formula, symmetry, case, method, volume [Å³/atom], measured
tetragonal CsRbAg₂F₆, "I422, #97", -, MACE-MPA-0 (machine-learned potential), 18.1, -
trigonal W₂Mo₂S₇Te, "P3m1, #156", +1.5% isotropic strain within the (0001) plane, GFN1-xTB (tight binding), 17.8, -
trigonal Ti₂AlN₃, "P3̄m1, #164", at 8 GPa, r²SCAN+rVV10, 8.9, -
monoclinic TaNbC₂, "C2/m, #12", +1.6% uniaxial deformation along [001], DFT (PBEsol), 11.1, -
Cu2Ti3TeP6O24, R3, -, DFT (PBEsol), 12.7, -
In2CO, P4/mmm, -, DFT (PBE), 13.8, -
trigonal W₂MoN₃, "P3m1, #156", -, rVV10, 12.1, -
orthorhombic VWN₂, "Imm2, #44", -2% uniaxial deformation along [100], DFT (PBE), 9.4, -
orthorhombic Sn₂Si₂CGe₃, "Amm2, #38", +0.5% uniaxial deformation along [010], GFN1-xTB (tight binding), 21.6, -
rhombohedral Fe₃TeO₆, "R3, #146", -, DFT (PBEsol), 11.0, -
trigonal La₂YTi₃O₉, "P3̄m1, #164", at 2 GPa, DFT (PBE), 12.0, -
hexagonal GaP, "P6̄m2, #187", -, GFN1-xTB (tight binding), 19.5, GaP (F-43m): volume 20.24 Å³/atom (diffraction)
tetragonal Zr₂GeSiO₈, "I4̄, #82", -, DFT (PBE), 10.4, -
antifluorite Mg2Sn, Fm-3m, at 2 GPa, MACE-MPA-0 (machine-learned potential), 24.9, Mg2Sn (Fm-3m) at ambient pressure: volume 25.73 Å³/atom (diffraction)
rhombohedral InAlO₃, "R32, #155", +2% isotropic strain within the (101̄0) plane, PET-MAD-S 1.6 (machine-learned potential), 10.8, -
cubic SiO₂, "P2₁3, #198", -, Tersoff (force field), 16.0, volume 15.29 Å³/atom (diffraction)